Calculated properties

LaZnGa in #129 | DFT (PBEsol) | elastic constant C33: 92.51 GPa | elastic constant C44: 25.69 GPa | Drude plasma energy (mean over directions): 3.299 eV | Drude plasma energy (in the basal plane): 3.804 eV | Drude plasma energy (along c): 1.925 eV | resistivity times mean free path, ρλ (mean over directions): 19.64 10⁻¹⁶ Ω m²
Cs₂PbBrI₃ in #71 | r2SCAN meta-GGA | volume: 51.7 Å³ per atom
MgBeSi₂P₄ in #82 | DFT (PBEsol) | mean electron effective mass: 0.42 electron masses
calcium trisulfide (CaS₃) in #41, -2.25% isotropic strain within the (001) plane | GAM | volume: 23.2 Å³ per atom
Pb₄CGe₃ in #115, -3% isotropic strain within the (001) plane | rev-vdW-DF2 | density of states within about 0.2 eV of the Fermi level: 0.231 states/eV per atom | energy relative to the unstrained cell: 8.986 meV/atom | mean in-plane stress, positive in tension: -1.731 GPa
NaLi₂BN₂ in #139 | DFT (PBEsol) | volume: 10.4 Å³ per atom
InScGe2O7 in C2 | SevenNet-0+D3(BJ) (machine-learned potential) (remark: doubtful: the cell is unstable against strain in DFT) | bulk modulus: 136 GPa
HfZr₂Ru₃ in #123, -3% uniaxial strain parallel to [001] | AM05 | density of states within about 0.2 eV of the Fermi level: 0.303 states/eV per atom | energy relative to the unstrained cell: 15.91 meV/atom | uniaxial stress, positive in tension: -10.32 GPa
ordered InP₀.₂₅As₀.₂₅Sb₀.₅ in #82 | PET-MAD-S 1.6 (machine-learned potential) | bulk modulus: 51 GPa
1T-palladium disulfide | rVV10 | volume: 18.3 Å³ per atom [expt.: PdS2 (Pbca): volume 18.99 Å³/atom (diffraction)]
MgYNS in #123 | DFT (PBEsol) (remark: without LO-TO splitting) | highest zone-center phonon frequency: 383 cm⁻¹
BiSb₃S₄F₄ in #6 | DFT-LDA | theoretical band gap: 1.29 eV